Calculated properties

Calculations on hexagonal ZnS with r2SCAN+D3 yield a bulk modulus of 81 GPa. Measurements on it find a bulk modulus of 76 GPa (single crystal).
Calculations on PrFe4P12 (Im-3) with revTPSS yield a volume of 13.7 Å³/atom. Measurements on PrFe4P12 (Im-3) find a volume of 14.03 Å³/atom (diffraction).
With r²SCAN, we obtain for defect chalcopyrite In₂HgTe₄ a cohesive energy of 2.46 eV per atom.
Calculations on TiOBr (#59) with revTPSS (remark: it relaxed far from the starting structure) yield a magnetic moment of 0.00 μB/atom.
Calculations on GaLiO₂ (#33) with r²SCAN yield an elastic constant C33 of 163 GPa, an elastic constant C44 of 53.1 GPa and an elastic constant C66 of 53.9 GPa.
With BEEF-vdW, we obtain for LaRu4Sb12 (Im-3) an isotropic shear modulus of 46.8 GPa, an isotropic Young's modulus of 119 GPa, an isotropic Poisson's ratio of 0.271, an elastic constant C11 of 175 GPa, an elastic constant C12 of 42.6 GPa and an elastic constant C13 of 42.6 GPa. As measured, LaRu4Sb12 (Im-3) has a C11 of 167.6 GPa (single crystal, 77 K, ultrasound).
With evGW0, we obtain for Sn₂ZnNa₂S₆ (#43) (r2SCAN+rVV10 optimized structure) a theoretical least direct gap of 3.63 eV. Experiment gives it a band gap of 2.71 eV (orthorhombic).
Calculations on CaC2-type KO₂ with RPBE yield a lattice constant a of 4.111 Å and a lattice constant c of 7.040 Å. Measurements on KO2 (I4/mmm) find a = 5.72 Å (C11a type, tetragonal, face-centred tetragonal cell setting).